First-principles data

- Al₄NiLa₂Ge₂ (I4/mmm, tetragonal): DFT-PBEsol electronic density of states near the Fermi level (within about 0.2 eV) 0.502 states/eV per atom
- SnNi3Au3In3 (P3m1): DFT-PBEsol electronic density of states near the Fermi level (within about 0.2 eV) 0.477 states/eV per atom
- zinc tungstate (I4₁/a, tetragonal): MACE-MPA-0 (machine-learned potential) average volume per atom 12 Å³ per atom [experiment: ZnWO4 (P2/c): volume = 11.07 Å³/atom (293 K, diffraction)]
- C₁₂H₁₆NiO₂S₈ (P1̄, triclinic): rVV10 (remark: without LO-TO splitting) highest Γ-point phonon frequency 3043 cm⁻¹
- C₁₀H₆Te₂ (P1̄, triclinic), ε_biax = -3.6% in the (001) plane, all other strains zero: HSE06+D3 mean NN distance 1.259 Å, d_min(H–first shell) 1.080 Å, maximum first-shell bond length around hydrogen 1.083 Å
- WSn₂HfSe₈ (P3m1, trigonal): DFT-r2SCAN (remark: doubtful: it includes the strain energy of another functional's geometry) E_form -0.6 eV per atom
- Cr2P2O7 (C2/m): DFT-r2SCAN total magnetic moment per atom 0.7 Bohr magnetons per atom
- vanadium disulfide (Pa3̄, cubic): rev-vdW-DF2 transverse elastic wave velocity in the polycrystal 4.087 km/s, Debye characteristic temperature from elastic data 528.8 K